{"compound": "ordered Mg0.25Cd0.75S0.5Te0.25Se0.25", "space_group": "Cm, no. 8", "method": "MACE-MPA-0+D3(BJ) (machine-learned potential)", "ΔEf [eV/atom]": -0.72}
{"compound": "BaO2", "space_group": "Cmcm, no. 63", "method": "DFT-r2SCAN", "V/N [Å3/atom]": 20.4, "measured": "BaO2 (I4/mmm): volume 16.33 Å³/atom (diffraction)"}
{"compound": "ordered GeAs0.25P0.75", "space_group": "I4mm, no. 107", "system": "at 9 GPa", "method": "DFT-HSE06", "lowest optical-branch frequency at the BZ center (negative for an imaginary mode) [cm^-1]": 78.50}
{"compound": "Li3AsO4", "space_group": "I-42m", "method": "GAM", "elastic constant C33 [GPa]": 88.98, "elastic constant C44 [GPa]": 56.08, "νH": 0.250, "vL (polycrystal) [km s⁻¹]": 6.111, "polycrystalline transverse sound velocity [km s⁻¹]": 3.530, "ΘD (elastic) [K]": 524.9}
{"compound": "MoPt2Cu", "space_group": "P4/mmm, no. 123", "method": "AM05", "remark": "doubtful: it includes the strain energy of another functional's geometry", "ΔEf [eV/atom]": -0.30}
{"compound": "GaAl2As3", "space_group": "C2221, no. 20", "system": "on the lattice of GaAl2P3", "method": "mBJ", "calculated energy band gap [eV]": 1.95}
{"compound": "SrLaPd4As4", "space_group": "Cmmm, no. 65", "method": "WC", "remark": "doubtful: it includes the strain energy of another functional's geometry", "enthalpy of mixing ΔH_mix from the I4/mmm end members SrPd2As2 and LaPd2As2 [meV atom⁻¹]": 1.940}
{"compound": "FeCo", "space_group": "Amm2, no. 38", "method": "PBEsol+SOC", "remark": "doubtful", "magnetic moment per atom [Bohr magnetons per atom]": 0.09, "measured": "FeCo (phase not stated): saturation moment per atom 2.4 μB (293 K)"}
{"compound": "In2Al2N3As", "space_group": "Pm, no. 6", "system": "-3% biaxial strain in the (001) plane, other dimensions held", "method": "DFT-r2SCAN", "average nearest-neighbor distance ⟨dNN⟩ [Å]": 2.011, "smallest first-neighbour distance of aluminum [Å]": 1.863, "longest Al bond length in the first coordination shell [Å]": 1.950}
{"compound": "BaSrAu2Si4P6", "space_group": "Pm", "method": "r2SCAN+D3(BJ)", "orientationally averaged effective hole mass (harmonic average) [mₑ]": 0.408}
{"compound": "CuYTe2", "space_group": "I-42d", "system": "on the lattice of CuInTe2", "method": "HISS", "calculated direct gap Eg,dir [eV]": 2.269}
{"compound": "Pd5Sn", "space_group": "R32, no. 155", "method": "MACE-MPA-0 (machine-learned potential)", "V/N [Å3/atom]": 16.2}
{"compound": "VFeCoGa", "space_group": "F-43m, no. 216", "system": "+0.8% biaxial strain in the (001) plane", "method": "DFT-PBEsol", "remark": "without LO-TO splitting", "top zone-centre optical mode [cm^-1]": 258}
{"compound": "InCuSb", "space_group": "F-43m, no. 216", "method": "DFT-HSE06", "bulk modulus B0 [GPa]": 67}
{"compound": "Ca2CdO3", "space_group": "Immm", "method": "DFT-PBEsol", "V/N [Å3/atom]": 14.1}
{"compound": "In4As3Bi", "space_group": "Amm2", "method": "DFT-r2SCAN", "V/N [Å3/atom]": 30.8}
{"compound": "MgGa2Zn2", "space_group": "I4/mmm", "method": "DFT-r2SCAN", "theoretical density [g/cm3]": 5.608, "average nearest-neighbor distance ⟨dNN⟩ [Å]": 2.597, "lattice parameter along the a axis [Å]": 3.918, "unit-cell edge length c [Å]": 11.36, "mean distance between the zinc site and the 8 closest atoms [Å]": 2.657}
{"compound": "La2CuAuZn4Ge2", "space_group": "Amm2, no. 38", "method": "HSE12s", "DOS near EF (about ±0.4 eV) [states/eV per atom]": 0.337, "enthalpy of mixing ΔH_mix from the I4mm end members LaAuZn2Ge and LaCuZn2Ge [meV atom⁻¹]": 0.060}
{"compound": "β-cristobalite SiO2", "space_group": "I-42d, no. 122", "system": "-0.8% biaxial strain in the (001) plane", "method": "BEEF-vdW", "energy difference ΔE with respect to the unstrained lattice [meV atom⁻¹]": 0.513, "avg. in-plane stress (+ = tension) [GPa]": -0.330}
{"compound": "Si3C2Ge", "space_group": "I-4m2", "system": "-3% biaxial strain in the (100) plane", "method": "DFT-PBEsol", "V/N [Å3/atom]": 12.8}
{"compound": "Li2CdSnBr6", "space_group": "R3, no. 146", "system": "-0.75% biaxial strain in the (10-10) plane", "method": "rev-vdW-DF2", "V/N [Å3/atom]": 27.5}
{"compound": "B1 PbTe", "method": "PBE0", "calculated energy band gap [eV]": 1.90, "measured": "band gap 0.19 eV (rock salt, 4 K, earlier experiment)"}
{"compound": "Sc3Co2Ga", "space_group": "P4/mmm, no. 123", "method": "DFT (LDA)", "magnetic moment per atom [Bohr magnetons per atom]": 0.07}
{"compound": "ZrMoSe2Te2", "space_group": "P-6m2, no. 187", "method": "r2SCAN+rVV10", "ΔEf [eV/atom]": -0.67}
{"compound": "WRu2In", "space_group": "P4/mmm, no. 123", "method": "PBEsol+DMFT", "largest long-lived d-shell local moment in the paramagnetic state [μ_B]": 0.141, "max. d-shell μ_inst [μ_B]": 1.508, "quasiparticle mass renormalization": 1.143}
{"compound": "zinc-blende GaP", "space_group": "F-43m", "method": "AM05", "V/N [Å3/atom]": 20.1, "measured": "volume 20.24 Å³/atom (diffraction)"}
{"compound": "Au2SnBi2", "space_group": "P21/m, no. 11", "method": "DFT-r2SCAN", "bulk modulus B0 [GPa]": 47}
{"compound": "NaBaBiWO6", "space_group": "F-43m", "method": "DD-PBE0", "calculated energy band gap [eV]": 2.95}
{"compound": "ScGeIO6", "space_group": "P312, no. 149", "method": "DFT-r2SCAN", "remark": "without LO-TO splitting", "top zone-centre optical mode [cm^-1]": 654}
{"compound": "ordered Ga0.6Al0.4P0.4Sb0.6", "space_group": "R3m, no. 160", "method": "DFT-r2SCAN", "V/N [Å3/atom]": 25.3}
{"compound": "CrAl2", "space_group": "P6/mmm, no. 191", "method": "PBEsol+DMFT", "largest long-lived d-shell local moment in the paramagnetic state [μ_B]": 0.646, "max. d-shell μ_inst [μ_B]": 2.126, "quasiparticle mass renormalization": 1.579}
{"compound": "ordered Al0.25In0.75Se2", "space_group": "Cm, no. 8", "method": "r2SCAN+D3(BJ)", "calculated energy band gap [eV]": 0.68}